* YbSe2 (P4/nmm): r2SCAN calculated band gap 0.00 eV
* Pd₂Ga (No. 62): r2SCAN calculated band gap 0.00 eV
* Fe2B2O5 (P-1): r²SCAN+U calculated band gap 2.87 eV; vs experiment: band gap = 3.6 eV (absorption edge from diffuse reflectance)
* Sr3Ge2O7 (I4/mmm): DD-r²SCANH with spin-orbit coupling calculated band gap 4.52 eV